r²SCAN gives CuC₂N₃ (space group Pnma) (under biaxial strain of -1% in the (001) plane) a cell parameter a of 15.21 Å, a b lattice parameter of 3.444 Å, a lattice parameter c of 6.160 Å, a ρ_calc of 2.669 g cm⁻³, an avg. NN distance rNN of 1.295 Å and a shortest Cu nearest-neighbour distance of 1.804 Å. r²SCAN gives CrNiF6 (space group R-3) a cell parameter a of 4.900 Å, a lattice parameter c of 13.16 Å, a ρ_calc of 4.089 g cm⁻³ and an avg. NN distance rNN of 1.851 Å. HSE predicts that Ge₆SSe₄Te (space group Cm) (at a pressure of 4.5 GPa) has a cell parameter a of 20.85 Å, a b lattice parameter of 3.883 Å, a lattice parameter c of 6.699 Å, a ρ_calc of 5.880 g cm⁻³, an avg. NN distance rNN of 2.596 Å and a shortest S nearest-neighbour distance of 2.500 Å. GGA-PBEsol predicts that RbHSe (space group P2₁/m) (remark: doubtful) has a cell parameter a of 4.598 Å and a b lattice parameter of 5.332 Å. r²SCAN+D3(BJ) gives C₆H₉N₃S₂ (space group P2₁) (under biaxial strain of +2.4% in the (001) plane) a cell parameter a of 6.257 Å, a b lattice parameter of 7.634 Å, a lattice parameter c of 10.15 Å, a ρ_calc of 1.284 g cm⁻³, an avg. NN distance rNN of 1.177 Å and a shortest S nearest-neighbour distance of 1.676 Å. r²SCAN predicts that V₂CrMo (space group P4/mmm) has a cell parameter a of 4.213 Å, a lattice parameter c of 2.992 Å, a ρ_calc of 7.812 g cm⁻³ and an avg. NN distance rNN of 2.584 Å. r²SCAN+D3(BJ) gives Ti₂SnSe₆ (space group P3̄1m) a cell parameter a of 6.356 Å, a lattice parameter c of 6.042 Å, a ρ_calc of 5.408 g cm⁻³, an avg. NN distance rNN of 2.586 Å, a shortest Se nearest-neighbour distance of 2.572 Å and a longest Se bond length in the first coordination shell of 2.693 Å. r²SCAN gives Hf₃GeO (space group Cmcm) (+2.4% uniaxial strain parallel to [100]) a cell parameter a of 3.550 Å, a b lattice parameter of 10.86 Å, a lattice parameter c of 8.371 Å, a ρ_calc of 12.85 g cm⁻³, an avg. NN distance rNN of 2.362 Å and a shortest Ge nearest-neighbour distance of 2.708 Å. r²SCAN predicts that CaCu₆Si₂ (space group P4/mmm) has a cell parameter a of 4.046 Å, a lattice parameter c of 7.720 Å, a ρ_calc of 6.275 g cm⁻³ and an avg. NN distance rNN of 2.469 Å. Experimentally, MoGe2 (Pnma) has a = 6.343, b = 3.451, c = 8.582 Å (diffraction, on the paper's own axes). Experimentally, MoGe2 (β, MoSi2 type, I4/mmm) has a density of 8.91 g/cm³ (X-ray). r²SCAN gives MoGe₂ (space group Pnma) a cell parameter a of 6.351 Å, a b lattice parameter of 3.460 Å, a lattice parameter c of 8.576 Å, a ρ_calc of 8.502 g cm⁻³ and an avg. NN distance rNN of 2.591 Å. r²SCAN+D3(BJ) predicts that VTe₃ (space group Cmcm) has a cell parameter a of 3.532 Å, a b lattice parameter of 13.19 Å, a lattice parameter c of 8.445 Å, a ρ_calc of 7.322 g cm⁻³, an avg. NN distance rNN of 2.729 Å and a shortest V nearest-neighbour distance of 2.682 Å. r²SCAN gives MoRu₆ (space group C2/m) (under biaxial strain of -1.6% in the (001) plane) a cell parameter a of 8.417 Å, a b lattice parameter of 3.746 Å, a lattice parameter c of 6.129 Å, a ρ_calc of 12.20 g cm⁻³, an avg. NN distance rNN of 2.646 Å and a shortest Mo nearest-neighbour distance of 2.666 Å. r²SCAN predicts that TaTi3Si4C8 (space group R3m) (at 4 GPa) has a cell parameter a of 3.167 Å, a lattice parameter c of 64.23 Å, a ρ_calc of 4.758 g cm⁻³, an avg. NN distance rNN of 1.925 Å, a shortest Si nearest-neighbour distance of 1.883 Å and a longest Si bond length in the first coordination shell of 1.925 Å. r²SCAN predicts that PtPd₅As (space group P4/mmm) has a cell parameter a of 3.960 Å, a lattice parameter c of 7.011 Å, a ρ_calc of 12.12 g cm⁻³, an avg. NN distance rNN of 2.570 Å, a shortest As nearest-neighbour distance of 2.479 Å and a longest As bond length in the first coordination shell of 2.479 Å. r²SCAN gives Ta₂TiSiC₄ (space group P3m1) a cell parameter a of 3.324 Å, a lattice parameter c of 10.77 Å, a ρ_calc of 7.831 g cm⁻³ and an avg. NN distance rNN of 1.997 Å. r²SCAN predicts that Ni₃In₂Bi (space group P6/mmm) (under biaxial strain of +2.25% in the (0001) plane) has a cell parameter a of 5.426 Å, a lattice parameter c of 4.280 Å, a ρ_calc of 9.351 g cm⁻³, an avg. NN distance rNN of 2.662 Å, a shortest Bi nearest-neighbour distance of 2.713 Å and a longest Bi bond length in the first coordination shell of 2.713 Å. r²SCAN predicts that In2Ga2PAs3 (space group F-43m) has a cell parameter a of 11.69 Å, a ρ_calc of 5.202 g cm⁻³ and an avg. NN distance rNN of 2.487 Å. As measured, unstrained Mn3Ge (Pm-3m) has a = 3.802 Å (powder, X-ray Rietveld refinement). r²SCAN gives Cu3Au-type Mn₃Ge (under biaxial strain of +0.8% in the (111) plane) a cell parameter a of 3.801 Å, a ρ_calc of 7.183 g cm⁻³, an avg. NN distance rNN of 2.677 Å, a shortest Ge nearest-neighbour distance of 2.677 Å, a longest Ge bond length in the first coordination shell of 2.698 Å and a strain along the (111) plane normal of -0.348 %. r²SCAN+D3(BJ) predicts that WMoSSe₂Te (space group P3m1) (under biaxial strain of +2% in the (0001) plane) has a cell parameter a of 3.387 Å, a lattice parameter c of 26.05 Å, a ρ_calc of 7.663 g cm⁻³, an avg. NN distance rNN of 2.563 Å, a shortest Se nearest-neighbour distance of 2.545 Å and a longest Se bond length in the first coordination shell of 2.549 Å. r²SCAN+rVV10 gives NbSnPtS₆ (space group P3m1) (at a pressure of 4 GPa) a cell parameter a of 3.498 Å, a lattice parameter c of 16.05 Å, a ρ_calc of 5.851 g cm⁻³, an avg. NN distance rNN of 2.460 Å, a shortest S nearest-neighbour distance of 2.369 Å and a longest S bond length in the first coordination shell of 2.521 Å. r²SCAN+rVV10 gives AlBNP (space group C2/m) (at a pressure of 5 GPa) a cell parameter a of 12.12 Å, a b lattice parameter of 3.195 Å, a lattice parameter c of 5.564 Å, a ρ_calc of 2.827 g cm⁻³, an avg. NN distance rNN of 1.658 Å and a shortest Al nearest-neighbour distance of 1.863 Å. r²SCAN gives Rh2CoPtAl4 (space group R-3m) a cell parameter a of 4.208 Å, a lattice parameter c of 20.64 Å, a ρ_calc of 8.939 g cm⁻³ and an avg. NN distance rNN of 2.526 Å. Experimentally, HgTlN3O6 (R3) has a = 7.73 Å (powder X-ray diffraction). HSE gives HgTlN₃O₆ (space group R3) a cell parameter a of 7.840 Å, a lattice parameter c of 9.463 Å, a ρ_calc of 5.371 g cm⁻³ and an avg. NN distance rNN of 1.516 Å. As measured, Cr2B (CuAl2 type, I4/mcm) at ambient pressure has a = 5.18, c = 4.316 Å and a density of 6.53 g/cm³ (theoretical (X-ray) density). r²SCAN gives Cr2B (space group I4/mcm) (at 4.5 GPa) a cell parameter a of 5.085 Å, a lattice parameter c of 4.225 Å, a ρ_calc of 6.981 g cm⁻³, an avg. NN distance rNN of 2.152 Å, a shortest B nearest-neighbour distance of 2.112 Å and a longest B bond length in the first coordination shell of 2.171 Å.